Simulation summary

Ra2TcF8 (C2/m)
functional: DFT-r2SCAN
volume: 19.4 Å³ per atom

RbInVCl<sub>6</sub> (P-31c, trigonal)
functional: r2SCAN+U+rVV10
volume: 29.4 Å³ per atom

EuCO<sub>2</sub>Cl (C2/m, monoclinic)
functional: DFT-r2SCAN
volume: 15.5 Å³ per atom

LiWPt<sub>6</sub> (P4/mmm, tetragonal)
functional: DFT-r2SCAN
volume: 14.8 Å³ per atom

KGdGe2O6 (C2/c)
functional: DFT-r2SCAN
volume: 14.7 Å³ per atom

ScZr<sub>3</sub>N (Pm-3m, cubic)
functional: DFT-r2SCAN
volume: 19.1 Å³ per atom

Sc<sub>6</sub>BSe<sub>5</sub> (C2/m, monoclinic)
functional: DFT-r2SCAN
volume: 19.6 Å³ per atom

TaNbNiP (P2<sub>1</sub>/m, monoclinic)
functional: DFT-r2SCAN
volume: 14.3 Å³ per atom

NiAs2O (P21/m)
functional: DFT-r2SCAN
volume: 18.6 Å³ per atom

Ra<sub>2</sub>CaTe<sub>3</sub> (P-3m1, trigonal)
functional: r2SCAN+rVV10
volume: 41.5 Å³ per atom

Ta<sub>2</sub>WGa<sub>2</sub> (P4/mbm, tetragonal)
functional: DFT-r2SCAN
volume: 15.9 Å³ per atom

Sr2SnSe4 (P21/c)
functional: r2SCAN+rVV10
volume: 29.4 Å³ per atom

Bi<sub>2</sub>MgRhO<sub>6</sub> (P2<sub>1</sub>/c, monoclinic)
functional: DFT-r2SCAN
volume: 12.2 Å³ per atom

Ag<sub>2</sub>PbThBr<sub>8</sub> (P-1, triclinic)
functional: r2SCAN+rVV10
volume: 32.3 Å³ per atom

MgCo<sub>2</sub>NiC (P4/mmm, tetragonal)
functional: DFT-r2SCAN
volume: 10.9 Å³ per atom

Nb<sub>2</sub>Cr<sub>3</sub>B<sub>4</sub> (P2<sub>1</sub>/c, monoclinic)
functional: DFT-r2SCAN
volume: 9.9 Å³ per atom

Mn3Zn22 (C2/m)
functional: DFT-r2SCAN
volume: 14.4 Å³ per atom

6H-perovskite LiBa<sub>3</sub>Ir<sub>2</sub>O<sub>9</sub>
functional: DFT-r2SCAN
volume: 13.8 Å³ per atom
experiment: volume 13.80 Å³/atom (diffraction)

Sr<sub>2</sub>HgNpS<sub>5</sub> (Cmc2<sub>1</sub>, orthorhombic)
functional: r2SCAN+rVV10
volume: 24.5 Å³ per atom

Cu<sub>3</sub>ScSe<sub>3</sub> (R-3, rhombohedral)
functional: DFT-r2SCAN
volume: 18.5 Å³ per atom

Ac<sub>2</sub>(CN<sub>2</sub>)NI (Cmmm, orthorhombic)
functional: DFT-r2SCAN
volume: 21.7 Å³ per atom

MoGa<sub>12</sub>Al<sub>6</sub> (R-3, rhombohedral)
functional: DFT-r2SCAN
volume: 17.7 Å³ per atom

RbLuHgTe3 (Cmcm)
functional: r2SCAN+rVV10
volume: 34.1 Å³ per atom

ordered SnSe<sub>1.5</sub>S<sub>0.5</sub> (Pmn2<sub>1</sub>, orthorhombic)
functional: r2SCAN+rVV10
volume: 25.5 Å³ per atom

Fr<sub>2</sub>Te<sub>5</sub> (C2/m, monoclinic)
functional: r2SCAN+rVV10
volume: 43.2 Å³ per atom

K<sub>2</sub>Pu<sub>3</sub>O<sub>8</sub>(TeO<sub>3</sub>)<sub>2</sub> (P-1, triclinic)
functional: DFT-r2SCAN
volume: 16.9 Å³ per atom

HfZr2Rh5 (Pbam)
functional: DFT-r2SCAN
volume: 16.3 Å³ per atom

MgIr<sub>2</sub>Sn<sub>2</sub> (Pmmn, orthorhombic)
functional: DFT-r2SCAN
volume: 18.8 Å³ per atom

CuZnAs<sub>2</sub>O<sub>7</sub> (P2<sub>1</sub>/c, monoclinic)
functional: DFT-r2SCAN
volume: 12.1 Å³ per atom

Fe(NO<sub>3</sub>)<sub>3</sub>·5H<sub>2</sub>O (P-1, triclinic)
functional: r2SCAN+U+rVV10
volume: 8.9 Å³ per atom
experiment: volume 9.26 Å³/atom (100 K, diffraction)

K<sub>2</sub>ZnCoF<sub>6</sub> (Fm-3m, cubic)
functional: r2SCAN+U
volume: 13.3 Å³ per atom

Rb<sub>2</sub>PaNpTe<sub>4</sub> (P2/m, monoclinic)
functional: r2SCAN+rVV10
volume: 38.0 Å³ per atom